Computed values

Al5P4As (space group I-4), at 1 GPa by RS-DDH → calculated VBM–CBM gap 2.19 eV
PbBrI (space group R-3m), under biaxial strain of +2% in the (0001) plane by HSE12s → calculated VBM–CBM gap 2.83 eV
MgCO3 (magnesium carbonate) (space group P321), ε = +2% along [0001], all other strain components zero by HSE06 → calculated VBM–CBM gap 6.86 eV
Hf3WO8 (space group Immm) by MS-B86bl → calculated VBM–CBM gap 0.00 eV
YNiSi (space group P-6m2) by PBEsol → calculated VBM–CBM gap 0.00 eV
Ti3Mo2Ge3C8 (space group P3m1), with the lattice vectors of Ti3Mo2Si3C8 by r2SCAN → calculated VBM–CBM gap 0.00 eV
AgBiOSe (space group P4/nmm), under biaxial strain of +3% in the (110) plane, other dimensions fixed by rMGGAC → calculated VBM–CBM gap 0.91 eV; vs measured: unstrained AgBiOSe (P4/nmm): band gap = 0.95 eV (powder, diffuse reflectance)
GaSn (space group P-6m2) by MS2 → calculated VBM–CBM gap 0.00 eV